DFT results

formula & symmetry & system & measured & theory & computed VBM–CBM gap [eV] \\
\hline
PtFeSc$_2$ & #123 & (110) slab, film 11.2 angstroms in thickness & - & GGA-PBEsol & 0.0 \\
Mg$_2$Sn$_2$Pb$_4$Te$_3$S$_5$ & #1 & - & - & sX-LDA & 0.9 \\
CuAlSe2 & P42/m & (101) surface, 4.2 Å film & bulk CuAlSe2 (chalcopyrite, I-42d): band gap = 2.65 eV (110 K, direct) & HSE12 & 3.1 \\
InNbTi$_2$ & #63 & (001) slab, film 7.1 angstroms in thickness & - & HSE12s & 0.0 \\
In3Ga3As2Sb4 & C222 & - & - & MVS & 0.0 \\
SnPd$_2$Se$_3$ & #164 & (0001) slab, film 15.0 angstroms in thickness & - & HISS & 0.0 \\
SrSiO$_3$ (strontium metasilicate) & #33 & (010) slab, film 16.9 angstroms in thickness & - & HSE06 hybrid DFT & 5.3 \\
Mo2SeTe3 & Cm & sheet, 1 layer & - & v2-sregTM & 1.2 \\
MoAl & Fd-3m & - & - & HSEsol & 0.0 \\
Ga$_5$AgMg$_4$ & #123 & (110) slab, film 6.3 angstroms in thickness & - & GGA-PBEsol & 0.0 \\
ZrSe$_2$ (zirconium diselenide) & #227 & - & ZrSe2 (P-3m1): band gap = 1.18 eV & r2SCANh & 0.8 \\
AgCuCdGeSe4 & C2 & - & - & HSE06 hybrid DFT & 0.8 \\